Within TPSS, CrMn₂Si in P4/mmm is found to have a density of states within about 0.4 eV of the Fermi level of 0.730 states/eV per atom.
A neutral La vacancy (next to 2 C and 4 Se) in La4CSe3 in P2/c (32-atom cell) was studied in vdW-DF3-opt2, where its density of states within about 0.4 eV of the Fermi level equals 0.349 states/eV per atom.
The neutral oxygen vacancy (V_O) in CoO₆RhSr in P312 (calculated in a cell of 27 atoms) was studied in PBEsol (remark: doubtful), where its density of states within about 0.4 eV of the Fermi level equals 0.709 states/eV per atom, its spin polarisation near the Fermi level equals -4.36 %, its net spin moment of the cell equals 0.146 μB and its largest spin moment on one atom equals 0.522 μB.
Sc6Zn5Si in Cmmm was studied in PBEsol, where its density of states within about 0.4 eV of the Fermi level equals 0.723 states/eV per atom.
Gallium on the zinc site (Ga_Zn) (12-fold site) in Mg₇YZn₅ in C2 (1 out of 10) was studied in LDA, where its density of states within about 0.4 eV of the Fermi level equals 0.318 states/eV per atom.
Within r2SCAN, Te substituting for Se in Y8SiSe3S4 in R-3m (1 in 6) is found to have a density of states within about 0.4 eV of the Fermi level of 0.360 states/eV per atom.
Mn5Ge3 in Im-3m was studied in TM, where its density of states within about 0.4 eV of the Fermi level equals 0.730 states/eV per atom, its spin polarisation near the Fermi level equals -54.47 % and its largest spin moment on one atom equals 1.932 μB. Measurements on Mn5Ge3 (P63/mcm) find an ordered moment of 3.32 μB (for Mn, roughly, the larger of two Mn sites, at 5 K, by neutron diffraction, on a powder).
Nickel on the aluminum site (Ni_Al) in Al₂MoRu₃ in P4/mmm (1 out of 8) was studied in PBEsol, where its density of states within about 0.4 eV of the Fermi level equals 0.737 states/eV per atom.
Within HSE06, Ga₆MgZr in P4/mmm is found to have a density of states within about 0.4 eV of the Fermi level of 0.308 states/eV per atom.
The neutral sulfur vacancy (V_S) (site 2 of 6) in NbPtS₆Sn in P3m1 (calculated in a cell of 36 atoms) was studied in HSE06, where its density of states within about 0.4 eV of the Fermi level equals 0.191 states/eV per atom.
Within r2SCAN+D3(BJ)+SOC, a neutral iridium antisite on the yttrium site (Ir_Y) in Ir₄SrY in F-43m (calculated in a cell of 24 atoms) is found to have a density of states within about 0.4 eV of the Fermi level of 0.839 states/eV per atom.
Within r2SCAN, gold on the nickel site (Au_Ni) (11-fold site) in NiV in Pnma (1 out of 16) is found to have a density of states within about 0.4 eV of the Fermi level of 0.981 states/eV per atom.
Within rVV10, Rh substituting for Co in NbCoB2 in Pnma (1 in 8) is found to have a density of states within about 0.4 eV of the Fermi level of 0.542 states/eV per atom.
C₃Hf₄Sb in P6₃/mmc was studied in HSE06 (remark: doubtful), where its density of states within about 0.4 eV of the Fermi level equals 0.295 states/eV per atom.
Hafnium on the niobium site (Hf_Nb) (4-fold site) in Nb₅Si₃ in Fmmm (1 out of 20) was studied in HISS, where its density of states within about 0.4 eV of the Fermi level equals 0.267 states/eV per atom.
Within LDA, AuHTe in P-1 is found to have a density of states within about 0.4 eV of the Fermi level of 0.143 states/eV per atom.
CHf₆ in P-31m was studied in PBEsol, where its density of states within about 0.4 eV of the Fermi level equals 0.820 states/eV per atom.
Within N12, Al₂O₅V in Cmcm is found to have a density of states within about 0.4 eV of the Fermi level of 0.305 states/eV per atom, a spin polarisation near the Fermi level of 98.15 % and a largest spin moment on one atom of 0.947 μB.
Phosphorus on the arsenic site (P_As) in AsCuPdSbSr in Cmme (1 out of 6) was studied in r2SCAN, where its density of states within about 0.4 eV of the Fermi level equals 0.424 states/eV per atom.
Within HSE06, a neutral Mg vacancy in Mg2WRh3 in P4/mmm (24-atom cell) is found to have a density of states within about 0.4 eV of the Fermi level of 0.521 states/eV per atom.
The neutral germanium vacancy (V_Ge) in Ge₂Pt₄Sr in P4₂/mnm (calculated in a cell of 28 atoms) was studied in TM, where its density of states within about 0.4 eV of the Fermi level equals 0.403 states/eV per atom.
The neutral phosphorus vacancy (V_P) (site 1 of 6) in Al₅In₃P₆Sb₂ in Cm (calculated in a cell of 48 atoms) was studied in r2SCAN, where its density of states within about 0.4 eV of the Fermi level equals 0.088 states/eV per atom.
Within PBEsol, a neutral Ti vacancy (14-fold site) in Ti6V7 in R-3m (52-atom cell) is found to have a density of states within about 0.4 eV of the Fermi level of 1.752 states/eV per atom.
The neutral tin vacancy (V_Sn) (5-fold site) in BiMg₄Sn₃Sr₂ in P-4m2 (calculated in a cell of 30 atoms) was studied in HISS (remark: doubtful), where its density of states within about 0.4 eV of the Fermi level equals 0.247 states/eV per atom.